Simulation summary

According to GGA-PBEsol, AgScInAl (Pmmm) (+1.5% uniaxial strain along [010], other dimensions held) has a N(E) within ~0.2 eV of EF of 0.538 states/eV per atom, a Fermi-surface average of vF of 5.978 10⁵ m/s, a total energy per atom referenced to zero strain of 1.746 meV atom⁻¹ and a uniaxial normal stress (compression negative) of 2.040 GPa. According to SevenNet-l3i5 (machine-learned potential), BaFeGeO6 (P312) has a C44 of 28.72 GPa, a polycrystalline Poisson's ratio ν (Hill average) of 0.349, a longitudinal acoustic velocity (polycrystalline average) of 5.108 km/s, a shear sound speed (polycrystalline) of 2.462 km/s and a Debye temperature derived from elastic moduli of 339.3 K. At the PET-OMat-S (machine-learned potential) level, In2AgAu3Sn3 (P3m1) shows a C44 of 10.87 GPa, a polycrystalline Poisson's ratio ν (Hill average) of 0.400, a longitudinal acoustic velocity (polycrystalline average) of 2.814 km/s, a shear sound speed (polycrystalline) of 1.150 km/s and a Debye temperature derived from elastic moduli of 133.4 K. At the r2SCAN+D3(BJ) level, octafluoronaphthalene (C10F8) (at 1.5 GPa) shows a lattice constant b of 6.051 Å, a density of 2.295 g/cm^3, an average nearest-neighbor distance ⟨dNN⟩ of 1.338 Å, a minimum distance from F to its nearest neighbors of 1.323 Å and a longest center-to-vertex distance in the F coordination polyhedron of 1.333 Å. Experimentally, La2CuO4 (Cmce) has a volume of 13.58 Å³/atom (diffraction). According to SevenNet-0 (machine-learned potential), orthorhombic lanthanum copper oxide has a volume per atom of 14.0 Å³/atom. At the HSEsol level, ordered WTe1.75S0.25 (Pm) (ε_biax = +0.75% in the (001) plane) shows a N(E) within ~0.4 eV of EF of 0.152 states/eV per atom. According to r2SCAN meta-GGA, CrGa (I4_1/amd) (remark: not the ground state) has a calculated band gap of 0.00 eV. At the DFT-LDA level, In4Al2SbAs5 (P3m1) (remark: doubtful: it includes the strain energy of another functional's geometry) shows a heat of formation of -0.21 eV atom⁻¹. Experiment gives TaCl4 (C2/m) a density of 4.35 g/cm³ (monoclinic) and a = 11.898, b = 6.775, c = 8.145 Å (diffraction cell quoted from ICSD 402406, on the paper's own axes). According to r2SCAN+rVV10, TaCl4 (C2/m) has a density of 4.457 g/cm^3, an average nearest-neighbor distance ⟨dNN⟩ of 2.372 Å, a unit-cell parameter a of 11.72 Å, a lattice constant b of 6.753 Å, a unit-cell parameter c of 8.150 Å and an angle β between the conventional lattice vectors a and c of 131.8 deg. According to GGA-PBEsol, Ir2CoCuAl2 (P4mm) has a magnetic moment per atom of 0.04 μB per atom. At the GGA-PBEsol level, CsHg2GaTe4 (I222) (remark: without LO-TO splitting) shows a maximum zone-center phonon frequency (no LO-TO splitting) of 207 cm⁻¹. According to GFN1-xTB (tight binding), Si9C7 (R3m) (at 1 GPa) has a N(E) within ~0.4 eV of EF of 0.194 states/eV per atom. At the PET-OMat-S (machine-learned potential) level, Ba2AgMg4Al3 (P-4m2) shows a heat of formation of -0.09 eV atom⁻¹. At the r2SCAN meta-GGA level, rock salt cadmium monosulfide (ε_biax = +3.6% in the (111) plane) shows a total energy per atom referenced to zero strain of 20.40 meV atom⁻¹ and an average in-plane stress (tensile positive) of 4.511 GPa. According to r2SCAN meta-GGA, NiAg2Cu4 (R3m) (at 15 GPa) has a N(E) within ~0.2 eV of EF of 0.371 states/eV per atom, a spin polarisation near the Fermi level of -21.17 % and a maximum local spin moment of 0.440 Bohr magnetons. According to rVV10, C3HBrTe3 (P2_1/c) (at 4 GPa) has a calculated band gap of 0.54 eV. According to GGA-PBEsol, CrPt9Au2 (P4/mmm) (on the lattice of CrPt9Cu2) has a spin polarisation near the Fermi level of 16.74 %. According to GGA-PBEsol, Rh3Ni3Ru2Al8 (P4/mmm) (+1% biaxial strain in the (001) plane) has a volume per atom of 12.8 Å³/atom. At the optB86b-vdW level, Pb3Nb2TiO9 (P-3m1) (at the lattice parameters of Ba3Nb2TiO9) shows a N(E) within ~0.4 eV of EF of 0.337 states/eV per atom. At the r2SCAN+rVV10 level, W2Ru5Al (Amm2) shows a volume per atom of 14.0 Å³/atom. According to PET-OMat-S (machine-learned potential), RbTiBr3 (P6_3/mmc) (remark: without LO-TO splitting) has a maximum zone-center phonon frequency (no LO-TO splitting) of 233 cm⁻¹. According to MACE-MPA-0 (machine-learned potential), YbMn2Pb2 (I4/mmm) (remark: not the ground state) has an arithmetic mean of the Voigt and Reuss shear moduli of 9.30 GPa, a Young's modulus (Voigt–Reuss–Hill average) of 26.25 GPa, a C11 of 46.42 GPa, a C12 of 45.44 GPa, a C13 of 48.19 GPa and a C33 of 104.0 GPa. According to HSE06 hybrid DFT, Pd20AgAu3 (I4/mmm) (under uniaxial strain of +2.4% in the [110] direction, other dimensions fixed) has a calculated band gap of 0.00 eV. At the WC level, Y2Pt3Pd3 (Pmmm) shows a N(E) within ~0.2 eV of EF of 0.721 states/eV per atom.